First-principles data

Boltzmann equation in PET-MAD, on a structure that the potential relaxed and DFT didn't predicts that MgSn(BO3)2 (R-3) (temperature: 300) has a mean lattice thermal conductivity at 300 K by the Boltzmann equation in a learned potential of 13.58 W/(m K), a lattice thermal conductivity in its best direction at 300 K by the Boltzmann equation in a learned potential of 14.92 W/(m K), a lattice thermal conductivity in its worst direction at 300 K by the Boltzmann equation in a learned potential of 10.90 W/(m K), a ratio of the best direction's lattice thermal conductivity to the worst's at 300 K by the Boltzmann equation in a learned potential of 1.37, a mean lattice thermal conductivity with one isotope of each element at 300 K by the Boltzmann equation in a learned potential of 14.18 W/(m K) and a mean width of the phonons, as a share of their frequency, at 300 K by the Boltzmann equation in a learned potential of 0.89 %.
Boltzmann equation in PET-MAD, on a structure that the potential relaxed and DFT didn't gives zinc tungstate (ZnWO$_{4}$) (P2/c) (temperature: 300) a mean lattice thermal conductivity at 300 K by the Boltzmann equation in a learned potential of 3.42 W/(m K), a lattice thermal conductivity in its best direction at 300 K by the Boltzmann equation in a learned potential of 5.13 W/(m K), a lattice thermal conductivity in its worst direction at 300 K by the Boltzmann equation in a learned potential of 2.01 W/(m K), a ratio of the best direction's lattice thermal conductivity to the worst's at 300 K by the Boltzmann equation in a learned potential of 2.56, a mean lattice thermal conductivity with one isotope of each element at 300 K by the Boltzmann equation in a learned potential of 3.43 W/(m K) and a mean width of the phonons, as a share of their frequency, at 300 K by the Boltzmann equation in a learned potential of 3.41 %. When it is measured, the thermal conductivity is 4.54 W/(m K) (along c, 300 K, steady-state longitudinal heat flow).
Boltzmann equation in PET-MAD, on a structure that the potential relaxed and DFT didn't gives Zn$_{3}$BeS$_{4}$ (I-42m) (temperature: 300, grain: 20) a mean lattice thermal conductivity at 300 K by the Boltzmann equation in a learned potential of 18.55 W/(m K), a lattice thermal conductivity in its best direction at 300 K by the Boltzmann equation in a learned potential of 19.06 W/(m K), a lattice thermal conductivity in its worst direction at 300 K by the Boltzmann equation in a learned potential of 17.54 W/(m K), a ratio of the best direction's lattice thermal conductivity to the worst's at 300 K by the Boltzmann equation in a learned potential of 1.09, a mean lattice thermal conductivity with one isotope of each element at 300 K by the Boltzmann equation in a learned potential of 19.89 W/(m K) and a mean width of the phonons, as a share of their frequency, at 300 K by the Boltzmann equation in a learned potential of 0.71 %.
Boltzmann equation in PET-OMat, on a structure that the potential relaxed and DFT didn't gives NiRhTeO$_{6}$ (P4$_{2}$nm) (temperature: 300) (remark: without scattering by spins) a mean lattice thermal conductivity at 300 K by the Boltzmann equation in a learned potential of 18.87 W/(m K), a lattice thermal conductivity in its best direction at 300 K by the Boltzmann equation in a learned potential of 22.38 W/(m K), a lattice thermal conductivity in its worst direction at 300 K by the Boltzmann equation in a learned potential of 17.12 W/(m K), a ratio of the best direction's lattice thermal conductivity to the worst's at 300 K by the Boltzmann equation in a learned potential of 1.31, a mean lattice thermal conductivity with one isotope of each element at 300 K by the Boltzmann equation in a learned potential of 19.33 W/(m K) and a lattice thermal conductivity along a at 300 K by the Boltzmann equation in a learned potential of 17.12 W/(m K).
Boltzmann equation in PET-MAD, on a structure that the potential relaxed and DFT didn't predicts that zinc sulfide (ZnS) (F-43m) (temperature: 300, grain: 20) has a mean lattice thermal conductivity at 300 K by the Boltzmann equation in a learned potential of 45.56 W/(m K), a lattice thermal conductivity in its best direction at 300 K by the Boltzmann equation in a learned potential of 45.56 W/(m K), a lattice thermal conductivity in its worst direction at 300 K by the Boltzmann equation in a learned potential of 45.56 W/(m K), a ratio of the best direction's lattice thermal conductivity to the worst's at 300 K by the Boltzmann equation in a learned potential of 1.00, a mean lattice thermal conductivity with one isotope of each element at 300 K by the Boltzmann equation in a learned potential of 52.52 W/(m K) and a mean width of the phonons, as a share of their frequency, at 300 K by the Boltzmann equation in a learned potential of 1.84 %. Experiment gives ZnS (F-43m) a thermal conductivity of 27 W/(m K) (cubic, single crystal, undoped).
Boltzmann equation in PET-MAD, on a structure that the potential relaxed and DFT didn't predicts that ordered Mg$_{0.5}$Cd$_{0.5}$Te (P-4m2) (temperature: 300) has a mean lattice thermal conductivity at 300 K by the Boltzmann equation in a learned potential of 6.05 W/(m K), a lattice thermal conductivity in its best direction at 300 K by the Boltzmann equation in a learned potential of 6.16 W/(m K), a lattice thermal conductivity in its worst direction at 300 K by the Boltzmann equation in a learned potential of 5.84 W/(m K), a ratio of the best direction's lattice thermal conductivity to the worst's at 300 K by the Boltzmann equation in a learned potential of 1.05, a mean lattice thermal conductivity with one isotope of each element at 300 K by the Boltzmann equation in a learned potential of 6.20 W/(m K) and a mean width of the phonons, as a share of their frequency, at 300 K by the Boltzmann equation in a learned potential of 1.21 %.
Boltzmann equation in PET-MAD, on a structure that the potential relaxed and DFT didn't predicts that zinc gallium selenide (ZnGa$_{2}$Se$_{4}$) (I-4) (temperature: 300) has a mean lattice thermal conductivity at 300 K by the Boltzmann equation in a learned potential of 8.47 W/(m K), a lattice thermal conductivity in its best direction at 300 K by the Boltzmann equation in a learned potential of 10.00 W/(m K), a lattice thermal conductivity in its worst direction at 300 K by the Boltzmann equation in a learned potential of 7.70 W/(m K), a ratio of the best direction's lattice thermal conductivity to the worst's at 300 K by the Boltzmann equation in a learned potential of 1.30, a mean lattice thermal conductivity with one isotope of each element at 300 K by the Boltzmann equation in a learned potential of 8.75 W/(m K) and a mean width of the phonons, as a share of their frequency, at 300 K by the Boltzmann equation in a learned potential of 0.71 %.
Boltzmann equation in PET-MAD, on a structure that the potential relaxed and DFT didn't gives tetradymite-type Sb$_{2}$Te$_{2}$Se (R-3m) (temperature: 300) a mean lattice thermal conductivity at 300 K by the Boltzmann equation in a learned potential of 1.66 W/(m K), a lattice thermal conductivity in its best direction at 300 K by the Boltzmann equation in a learned potential of 2.22 W/(m K), a lattice thermal conductivity in its worst direction at 300 K by the Boltzmann equation in a learned potential of 0.54 W/(m K), a ratio of the best direction's lattice thermal conductivity to the worst's at 300 K by the Boltzmann equation in a learned potential of 4.13, a mean lattice thermal conductivity with one isotope of each element at 300 K by the Boltzmann equation in a learned potential of 1.66 W/(m K) and a mean width of the phonons, as a share of their frequency, at 300 K by the Boltzmann equation in a learned potential of 5.15 %.